DFT results

In1 O3 Sc1 (P63/mmc), +1.5% biaxial strain in the (0001) plane, other dimensions held by DFT-PBEsol (remark: doubtful) -> directionally averaged hole effective mass (harmonic mean) 0.646 m_0
Al2 Ca1 O6 Zr1 (R32), at 3 GPa by DFT-PBEsol -> directionally averaged hole effective mass (harmonic mean) 0.962 m_0
TlIn3SbBi3 (Amm2) by DFT-PBE -> maximum first-shell Sb–neighbour separation r_max 3.958 Å
Cu2 Ge1 Te4 Zn1 (I-42m) by WC (remark: doubtful) -> density of electronic states g(E) within roughly 0.2 eV on either side of the Fermi level 0.081 states/eV per atom
Mo1 O6 W1 (P4mm) by DFT-PBE (remark: doubtful) -> lattice constant c 4.106 Å
Ni1 O6 Zn5 (P3m1), -2% biaxial strain in the (0001) plane by DFT-PBEsol -> unit-cell edge length a 3.161 Å, lattice constant c 15.96 Å, ρ_calc 5.790 g/cc, mean nearest-neighbor separation 1.953 Å, minimum first-shell distance around Zn 1.954 Å, maximum first-shell Zn–neighbour separation r_max 1.971 Å
disodium sulfide (P63/mmc) by DFT (r2SCAN) (remark: doubtful: it includes the strain energy of another functional's geometry) -> heat of formation -1.2 eV/atom; vs measured: Na2S (Fm-3m): formation enthalpy = -365 kJ/mol (298 K, thermochemical tables)
Cd4 S3 Se1 (Amm2) by hybrid DFT (HSE06) -> calculated lowest direct band-gap energy E_dir 1.794 eV